First-principles data

Q: What does PET-OMat-S (machine-learned potential) give for monoclinic Ge1 Si3 Ti4 in #10 ((001) in-plane biaxial strain of +0.5%)?
A: The cell volume per atom is 15 Å³ per atom.

Q: What does PET-OMat-S+D3(BJ) (machine-learned potential) give for antifluorite sodium oxide?
A: The cell volume per atom is 14 Å³ per atom.
Experiment gives Na2O (Fm-3m) a volume of 14.25 Å³/atom (diffraction).

Q: What does DFT-PBE give for monoclinic Nb5 O12 in #5?
A: The cell volume per atom is 17 Å³ per atom.

Q: What does PET-OMat-S (machine-learned potential) give for orthorhombic Br2 Cl3 Na5 in #71?
A: The cell volume per atom is 25 Å³ per atom.